Calculated properties

Crystal; Symmetry; experimental value; Method; Result
Ba2AgAu6Sn; C2/m; -; r2SCAN; "Fermi-level DOS projected onto Ba 5d orbitals (per eV per Ba atom) 0.45; Fermi-level DOS projected onto Ag 4d orbitals (per eV per Ag atom) 0.049; Fermi-level DOS projected onto Au 5d orbitals (per eV per Au atom) 0.069; Fermi-level DOS projected onto Sn 5s orbitals (per eV per Sn atom) 0.078; Fermi-level DOS projected onto Sn 5p orbitals (per eV per Sn atom) 0.46"
La4Ir2Se; R-3m; -; r2SCAN+rVV10; "plasma frequency ωp 1.19 eV; Fermi velocity vF (rms) 2.15 ×10⁵ m/s; ρ0λ product 83.2 ×10⁻¹⁶ Ω m²; ωp,min 0.89 eV; maximum plasma frequency 1.31 eV; ρλ product along the best axis 69.7 ×10⁻¹⁶ Ω m²"
BiSc2RuO8; Cmmm; -; r2SCAN; "shear modulus G 79.1 GPa; E 207 GPa; Poisson's ratio 0.31; theoretical density 6.01 g cm⁻³; bulk modulus 175 GPa; universal elastic anisotropy index 2.0"
NaScP2O7; P21/c; -; r2SCAN; "NN P–O separation 1.50 Å; NN Sc–O separation 2.01 Å; NN Na–O separation 2.48 Å"
Sr3In2Ga3; Cmcm; -; r2SCAN; "ε2^inter(0.5 eV) 28; ε2^inter(0.75 eV) 21; ε2^inter(1 eV) 20; ε2^inter(1.25 eV) 23; ε2^inter(1.5 eV) 28; ε2^inter(2 eV) 26"
C8H10FeO4; P-1; -; r2SCAN+rVV10; "shear modulus G 10.2 GPa; E 25.7 GPa; Poisson's ratio 0.26; theoretical density 1.82 g cm⁻³; bulk modulus 15.2 GPa; universal elastic anisotropy index 2.4"
Na5LiCl6; C2/m; -; r2SCAN; "E above hull 10 meV/atom; crystal binding energy relative to isolated atoms 3.31 eV atom⁻¹; theoretical density 2.18 g cm⁻³"
C18H18O5; C2; volume = 9.27 Å³/atom (298 K, diffraction); r2SCAN+rVV10; atomic volume 8.8 Å³/atom